{"compound": "half-Heusler HfPtGe", "method": "GGA-PBEsol", "remark": "without LO-TO splitting", "maximum zone-center phonon frequency (no LO-TO splitting) [cm-1]": 184}
{"compound": "Na3V4Au", "space_group": "Pmmn, orthorhombic", "method": "GGA-PBE", "magnetization M [μ_B/atom]": 0.00}
{"compound": "Ge2SiN4", "space_group": "Cc, monoclinic", "method": "PET-OMat-S (machine-learned potential)", "Debye characteristic temperature from elastic data [K]": 721.0}
{"compound": "Sn2PbSe3", "space_group": "P-3m1", "method": "GGA-PBE", "crystal density [g cm⁻³]": 6.604, "mean NN distance [Å]": 3.045, "a-axis lattice constant [Å]": 4.322, "c-axis lattice parameter [Å]": 10.59, "mean bond length between the Pb site and its 6 nearest neighbours [Å]": 3.100}
{"compound": "Ge4SSe3", "space_group": "Pm, monoclinic", "system": "+0.5% biaxial strain in the (001) plane", "method": "rev-vdW-DF2", "strain energy [meV atom⁻¹]": 0.270, "mean biaxial stress (tension positive) [GPa]": 0.478}
{"compound": "orthorhombic zinc germanium nitride", "space_group": "Pna21, orthorhombic", "system": "-1.2% biaxial strain in the (010) plane", "method": "GGA-PBE", "reciprocal of the direction-averaged inverse hole effective mass [m_0]": 0.473, "strain energy [meV atom⁻¹]": 3.598, "mean biaxial stress (tension positive) [GPa]": -4.046}
{"compound": "BaNiSe2", "space_group": "R-3m, rhombohedral", "system": "-1% biaxial strain in the (0001) plane", "method": "optB88-vdW", "magnetization M [μ_B/atom]": 0.00}
{"compound": "SnGe4Si", "space_group": "P3m1", "system": "-2.25% biaxial strain in the (11-20) plane", "method": "r²SCAN", "remark": "without LO-TO splitting", "maximum zone-center phonon frequency (no LO-TO splitting) [cm-1]": 400}
{"compound": "In2SeS", "space_group": "Pmn21, orthorhombic", "system": "at 2 GPa", "method": "GGA-PBE", "cell volume per atom [Å³ per atom]": 24.8}
{"compound": "CaZn2", "space_group": "P6/mmm", "method": "GGA-PBEsol", "mean density of states in a window of roughly ±0.2 eV centred on EF [states/eV per atom]": 0.672, "average vF [10⁵ m/s]": 6.085}
{"compound": "TiWCu2", "space_group": "Pmm2, orthorhombic", "method": "GGA-PBE", "crystal density [g cm⁻³]": 10.35, "mean NN distance [Å]": 2.668, "a-axis lattice constant [Å]": 2.681, "lattice parameter b [Å]": 4.579, "c-axis lattice parameter [Å]": 4.690, "mean bond length between the W site and its 12 nearest neighbours [Å]": 2.726}
{"compound": "KMnAs3O9", "space_group": "P-6c2, hexagonal", "method": "PBE+U", "a-axis lattice constant [Å]": 7.114, "c-axis lattice parameter [Å]": 10.60}
{"compound": "Mg2HgSTe2", "space_group": "P3m1, trigonal", "method": "GGA-PBEsol", "calculated smallest direct gap [eV]": 0.664}
{"compound": "tetragonal cesium superoxide", "system": "at 4 GPa", "method": "MACE-MPA-0 (machine-learned potential)", "remark": "without LO-TO splitting", "maximum zone-center phonon frequency (no LO-TO splitting) [cm-1]": 1201, "measured": "CsO2 (I4/mmm) at ambient pressure: highest zone-centre phonon 1137 cm⁻¹ (300 K, Raman)"}
{"compound": "SiGe", "space_group": "Pmma, orthorhombic", "system": "-2% biaxial strain in the (010) plane", "method": "GW (G0W0 from PBE)", "remark": "doubtful: the step to a band edge, which was taken from another method's bands, may not hold here", "calculated smallest direct gap [eV]": 0.671}
{"compound": "NbTaCo4", "space_group": "F-43m", "method": "r²SCAN", "cell volume per atom [Å³ per atom]": 12.4}
{"compound": "simple cubic selenium", "space_group": "Pm-3m, cubic", "system": "at 4.5 GPa", "method": "WC", "remark": "doubtful: it includes the strain energy of another functional's geometry", "ΔH relative to C2/m [meV atom⁻¹]": 0.050}
{"compound": "Sn2GeC", "space_group": "P3m1", "method": "PET-MAD-S 1.6 (machine-learned potential)", "remark": "without LO-TO splitting", "maximum zone-center phonon frequency (no LO-TO splitting) [cm-1]": 584}
{"compound": "LiH", "space_group": "Fm-3m", "method": "HSE06@PBE", "calculated energy gap [eV]": 3.97}
{"compound": "HfSSe", "system": "sheet", "method": "r²SCAN", "remark": "doubtful", "VBM depth below vacuum [eV]": 6.15}
{"compound": "HfSnS3Se", "space_group": "P3m1, trigonal", "system": "+1.2% uniaxial strain along [1-100]", "method": "GGA-PBEsol", "remark": "doubtful", "effective mass of electrons [m_0]": 0.44}
{"compound": "BiSbSeTe2", "space_group": "P21/m, monoclinic", "method": "PBE+D3(BJ)", "cell volume per atom [Å³ per atom]": 30.8}
{"compound": "rock-salt CsCl", "space_group": "Fm-3m", "method": "HSE06@PBE", "calculated energy gap [eV]": 6.28, "measured": "CsCl (CsCl type, Pm-3m): band gap 8.3 eV (mostly low-temperature values)"}
{"compound": "chalcopyrite zinc silicon arsenide", "system": "-1% biaxial strain in the (100) plane", "method": "mBJ", "effective mass of electrons [m_0]": 0.38}
{"compound": "ZrNbP", "space_group": "Pnma, orthorhombic", "system": "-2.4% biaxial strain in the (001) plane", "method": "PET-MAD-S 1.6 (machine-learned potential)", "strain energy [meV atom⁻¹]": 20.31, "mean biaxial stress (tension positive) [GPa]": -8.269}
{"compound": "Ge2InScTe5", "space_group": "P-3m1, trigonal", "method": "rev-vdW-DF2", "enthalpy of formation [eV/atom]": -0.44}
{"compound": "LiBiCl4", "space_group": "C2/m, monoclinic", "method": "MACE-MPA-0+D3(BJ) (machine-learned potential)", "remark": "without LO-TO splitting", "maximum zone-center phonon frequency (no LO-TO splitting) [cm-1]": 282}
{"compound": "Zr4MoN5", "space_group": "R-3m, rhombohedral", "method": "MACE-MPA-0 (machine-learned potential)", "C44 [GPa]": 129.0, "Poisson's ratio (Hill)": 0.315, "longitudinal wave speed cL in a polycrystal [km/s]": 7.095, "aggregate shear-wave velocity VS [km/s]": 3.687, "Debye characteristic temperature from elastic data [K]": 537.8}
{"compound": "gallium arsenide (GaAs)", "space_group": "P63/mmc, hexagonal", "method": "rVV10", "cell volume per atom [Å³ per atom]": 28.0, "measured": "GaAs (F-43m): volume 22.59 Å³/atom (diffraction)"}
{"compound": "ScIn3Ga2P6", "space_group": "Cm, monoclinic", "method": "DFT-LDA", "reciprocal of the direction-averaged inverse hole effective mass [m_0]": 0.235}
{"compound": "RuO2", "space_group": "P42/mnm", "method": "r²SCAN", "K0 [GPa]": 286, "measured": "bulk modulus 270 GPa (rutile, K' assumed 4)"}
{"compound": "HfSiC2", "space_group": "P63mc, hexagonal", "method": "SevenNet-0 (machine-learned potential)", "isotropic shear modulus μ (Hill approximation) [GPa]": 67.88, "modulus of elasticity (Hill average) [GPa]": 182.0, "C11 [GPa]": 314.6, "C12 [GPa]": 150.3, "C13 [GPa]": 117.9, "C33 [GPa]": 315.6}